AgAuTe4 [P2/c, no. 13], uniaxial [010] strain of +1.5%, laterally clamped by PET-OMAD-S+D3(BJ) (machine-learned potential) (remark: doubtful: it relaxed to a cell whose proportions differ from the given one's by over 8%; without LO-TO splitting) -> highest-frequency Γ mode without LO–TO splitting 150 cm^-1; vs measured: unstrained AgAuTe4 (P2/c): highest zone-centre phonon = 158 cm⁻¹ (300 K, polarized Raman)
B1 hafnium nitride, -2.4% (001) biaxial strain by optB88-vdW (remark: without LO-TO splitting) -> highest-frequency Γ mode without LO–TO splitting 566 cm^-1
LiGaTe2 [R3m], on the lattice of LiInTe2 by r2SCAN (remark: without LO-TO splitting) -> highest-frequency Γ mode without LO–TO splitting 325 cm^-1; vs measured: unstrained LiGaTe2 (I-42d): highest zone-centre phonon = 340 cm⁻¹ (Raman and infrared spectra)
S4SnTl4 [P-43m, no. 215] by PET-MAD-S 1.6 (machine-learned potential) (remark: without LO-TO splitting) -> highest-frequency Γ mode without LO–TO splitting 328 cm^-1
nitratine (sodium nitrate) by PBEsol (remark: without LO-TO splitting) -> highest-frequency Γ mode without LO–TO splitting 1413 cm^-1; vs measured: NaNO3 (R-3c): highest zone-centre phonon = 1384 cm⁻¹ (powder, film, micro-Raman)
AgAu2Sn [P-6m2, no. 187] by PET-OMat-S (machine-learned potential) (remark: without LO-TO splitting) -> highest-frequency Γ mode without LO–TO splitting 155 cm^-1
La2ScCr [Pmm2] by MACE-MPA-0 (machine-learned potential) (remark: without LO-TO splitting) -> highest-frequency Γ mode without LO–TO splitting 133 cm^-1
CsCl-type rhodium aluminide by r2SCAN (remark: without LO-TO splitting) -> highest-frequency Γ mode without LO–TO splitting 291 cm^-1
calcium ruthenium trioxide [I4/mcm, no. 140] by SevenNet-l3i5 (machine-learned potential) (remark: without LO-TO splitting) -> highest-frequency Γ mode without LO–TO splitting 583 cm^-1
CsCl-type potassium iodide by PBE (remark: without LO-TO splitting) -> highest-frequency Γ mode without LO–TO splitting 67 cm^-1; vs measured: KI (Fm-3m): highest zone-centre phonon = 101 cm⁻¹ (film, far-infrared transmission)
4H-zinc sulphide by PBE (remark: without LO-TO splitting) -> highest-frequency Γ mode without LO–TO splitting 322 cm^-1; vs measured: ZnS (F-43m): highest zone-centre phonon = 276.9 cm⁻¹ (inelastic neutron scattering at room temperature)
CuPt-ordered In2PAs [R3m] by GFN1-xTB (tight binding) (remark: without LO-TO splitting) -> highest-frequency Γ mode without LO–TO splitting 327 cm^-1
SrP2 [I4/mmm] by r2SCAN (remark: without LO-TO splitting) -> highest-frequency Γ mode without LO–TO splitting 613 cm^-1
GeO6SiZr [P2, no. 3] by MACE-MPA-0 (machine-learned potential) (remark: without LO-TO splitting) -> highest-frequency Γ mode without LO–TO splitting 979 cm^-1
Bi2Ge2Te5 [Cm, no. 8] by SevenNet-l3i5 (machine-learned potential) (remark: without LO-TO splitting) -> highest-frequency Γ mode without LO–TO splitting 155 cm^-1
Co2IrTa [P4/mmm, no. 123] by PBEsol (remark: without LO-TO splitting) -> highest-frequency Γ mode without LO–TO splitting 243 cm^-1